DFT results

Calculations on Pt substituting for Mn in Ba3Mn2WO9 (space group P-3m1) (1 in 4) with HSE06 yield a calculated largest gap near EF of 0.753 eV, a calculated energy gap between occupied and unoccupied states of 0.753 eV, a total spin magnetic moment of the cell of 13 Bohr magnetons and a highest spin magnetic moment among all atomic sites of 4.208 Bohr magnetons.
Calculations on the point defect As_{Te} (site 3 of 3) in Pb2SeTe (space group Pm) (1 of 6 replaced) with HSE06 yield a calculated largest gap near EF of 0.530 eV and a calculated energy gap between occupied and unoccupied states of 0.000 eV. As measured, undoped PbSe0.5Te0.5 (alloy, Fm-3m) has a band gap of 0.3 eV (300 K, optical gap).